r²SCAN gives hexagonal Co2Ti2GeSi in P-6 (+1.5% uniaxial strain along [0001]) a cell length a of 6.016 Å, a c-axis length of 7.562 Å, a density ρ of 6.606 g/cm3, a mean NN distance of 2.407 Å, a shortest Ti nearest-neighbour distance of 2.573 Å and a longest Ti bond length in the first coordination shell of 3.131 Å. GGA-PBEsol predicts that a sheet of Al2SeS (remark: doubtful) has an electron affinity χ of 4.1 eV. LDA predicts that trigonal SnW3SSe7 in P3m1 has a computed band-gap energy of 0.0 eV. r²SCAN predicts that monoclinic sulfur in C2/m has an average vF of 4.880 10⁵ m/s. GGA-PBEsol predicts that SnSiO4 in C2 (+2.4% biaxial strain in the (010) plane) has a conduction-band effective mass of 0.64 m₀. GGA-PBE gives a two-dimensional structure of SnHfS2Se2 (+1.5% uniaxial strain along a shortest lattice vector, other dimensions held) (remark: doubtful) a workfunction of 6.0 eV. optB88-vdW predicts that antiperovskite SnSr3O in Pm-3m has a vL (polycrystal) of 4.588 km s⁻¹, an aggregate shear-wave velocity VS of 2.851 km s⁻¹ and a Debye characteristic temperature from elastic data of 311.1 K. PET-OMat-S (machine-learned potential) predicts that tetragonal TaTiVC3 in I4mm (+1.6% biaxial strain in the (001) plane, other dimensions held) has a strain energy of 11.01 meV per atom and a half-trace of the in-plane stress tensor (compression negative) of 10.35 GPa. PET-MAD-S 1.6 (machine-learned potential) predicts that antifluorite Li2Te in Fm-3m (+1.5% uniaxial strain along [001]) (remark: without LO-TO splitting) has a highest optical phonon frequency at Γ of 289 1/cm. GGA-PBE predicts that tetragonal tungsten trioxide in P-42_1m has an average volume per atom of 14 A^3/atom. Experiment gives WO3 (P21/c) a volume of 13.22 Å³/atom (diffraction). r²SCAN gives a two-dimensional structure of ordered ReS0.5Se1.5 (remark: doubtful) a workfunction of 4.2 eV. PET-MAD-S 1.6 (machine-learned potential) gives orthorhombic AlGa2N2Sb in Imm2 (remark: doubtful: it relaxed to a cell whose proportions differ from the given one's by over 8%) a VRH shear modulus G of 17.77 GPa and a modulus of elasticity (Hill average) of 47.55 GPa.